Calculated properties

- La4SnSbTe2 [P2/m]: BEEF-vdW density of states within about 0.2 eV of the Fermi energy 0.399 states/eV per atom
- AlB2-type TaB2 [P6/mmm], on the lattice of MoB2: GGA-PBEsol elastic modulus C13 270.1 GPa, elastic modulus C33 531.8 GPa, elastic modulus C44 264.2 GPa, Poisson's ratio (Hill) 0.243, longitudinal wave velocity of the polycrystalline aggregate 7.339 km/s, isotropic aggregate VS 4.277 km/s
- Ba3Ta2CrO9 [P-3m1]: MN12-SX largest on-site spin moment 2.813 Bohr magnetons
- BeCu2GeSe4 [I-4]: rSCAN computed E_gap 0.75 eV
- AgF, sheet, -2% biaxial strain in its plane: SevenNet-l3i5 (machine-learned potential) strain energy per atom 6.824 meV per atom, mean in-plane 2D stress (positive = tensile) -1.647 N/m
- copper vanadium selenide (Cu3VSe4) [I-42m]: GGA-PBEsol volume per atom 20.3 Å3/atom
- C2H4N2Se2 [P21/c], at 0.5 GPa: r²SCAN+D3(BJ) electron effective mass m* 1.19 mₑ
- VBSbO [P4/nmm]: r²SCAN density of states within about 0.2 eV of the Fermi energy 0.412 states/eV per atom, spin polarisation near the Fermi level 73.73 %, largest on-site spin moment 2.403 Bohr magnetons
- Sn3ZrS3Se5 [P3m1]: MACE-MPA-0 (machine-learned potential) (remark: doubtful: it includes the strain energy of another functional's geometry) ΔEf -0.62 eV/atom
- iron monostannide (FeSn) [P6/mmm]: TM total magnetic moment per atom 0.96 μB/atom
- beta-tellurium dioxide [Pbca], P = 4 GPa: vdW-DF2 computed Eg (direct) 2.365 eV [measured: TeO2 (Pbca) at ambient pressure: optical gap = 3.7 eV (optical absorption)]
- Sc9Al3O2 [P-3m1]: HSE computed E_gap 0.00 eV
- Sc3As2Se [P-3m1], [11-20] axis strained by +1.5%, remaining dimensions unchanged: r²SCAN avg. NN distance rNN 2.710 angstrom, minimum first-shell coordination distance d_min of Sc 2.678 angstrom, first-shell Sc bond distance (max.) 2.837 angstrom
- Ta2Pd3Au4 [C2/m]: GGA-PBEsol density of states within about 0.2 eV of the Fermi energy 0.417 states/eV per atom
- TiSnPtS6 [P-31c]: optB88-vdW electron effective mass m* 1.09 mₑ
- C7H7IN2S [P-1], P = 2 GPa: HSE06+D3 volume per atom 11.1 Å3/atom